When GdNi3Sn2 [P6/mmm] is calculated with DFT (PBE), the volume is 18.0 Å³ per atom.
When Sr2CoFeO6 [I4/mmm] is calculated with r2SCAN+U, the volume is 11.4 Å³ per atom.
We ran r2SCAN+U on CuFeCl6 [P2/c] and found that its volume is 29.6 Å³ per atom.
When Er7Au2Te2 [Imm2] is calculated with DFT (PBE), the volume is 27.3 Å³ per atom. Experimentally, Er7Au2Te2 (C2/m) has a volume of 26.43 Å³/atom (293 K, diffraction).
When LiBaP [P-6m2] is calculated with HSEsol, the volume is 24.5 Å³ per atom.
We ran r2SCAN+U on FeOsO4 [P2_12_12] and found that its volume is 10.5 Å³ per atom.
When LiMgP [P-43m] is calculated with HSEsol, the volume is 17.9 Å³ per atom.
We ran DFT (PBE) on Fe2TaSi [Fm-3m] and found that its volume is 12.5 Å³ per atom.
We ran DFT (PBE) on KCuMnF6 [P-421m] and found that its volume is 15.3 Å³ per atom.
When BaAgSb [P4/nmm] is calculated with r2SCAN+rVV10, the volume is 30.8 Å³ per atom. Measurements on BaAgSb (P63/mmc) find a volume of 30.99 Å³/atom (diffraction).
We ran HSE06 hybrid DFT on NiMnO(PO4) [C2/c] and found that its volume is 10.7 Å³ per atom.
We ran r2SCAN+U on LiMnO2 [I4_1/amd] and found that its volume is 8.9 Å³ per atom. Experimentally, LiMnO2 (Pmmn) has a volume of 9.23 Å³/atom (diffraction).
When C15 CaPd2 [Fd-3m] is calculated with DFT (PBE), the volume is 19.3 Å³ per atom.
When Bi2Ta3Te5 [I-43m] is calculated with r2SCAN+rVV10, the volume is 24.5 Å³ per atom.
When K2S2O7 [C2/c] is calculated with r2SCAN+rVV10, the volume is 14.4 Å³ per atom. In experiments on it, the volume is 14.95 Å³/atom (diffraction).
When Si2O3I2 [Cm] is calculated with DFT (PBE), the volume is 31.0 Å³ per atom.
When PrPt2B2C [I4/mmm] is calculated with r2SCAN+rVV10, the volume is 13.3 Å³ per atom.
We ran r2SCAN+rVV10 on Cs3TaS4 [Pnma] and found that its volume is 35.3 Å³ per atom. In experiments on it, the volume is 35.46 Å³/atom (153 K, diffraction).
When Mn2ScWO6 [P1] is calculated with r2SCAN+U, the volume is 11.7 Å³ per atom.
We ran r2SCAN+rVV10 on CuHg2Te2I [Cmc2_1] and found that its volume is 32.4 Å³ per atom.
When CaCuO2 [P4/mmm] is calculated with r2SCAN meta-GGA, the volume is 11.7 Å³ per atom.
We ran r2SCAN meta-GGA on FeSb2 [Pnnm] and found that its volume is 21.1 Å³ per atom. Experiment gives it a volume of 20.32 Å³/atom (diffraction).
When CsKFe4O7 [P312] is calculated with r2SCAN meta-GGA, the volume is 12.8 Å³ per atom.
When K2LiInF6 [Fm-3m] is calculated with HSE06 hybrid DFT, the volume is 14.2 Å³ per atom.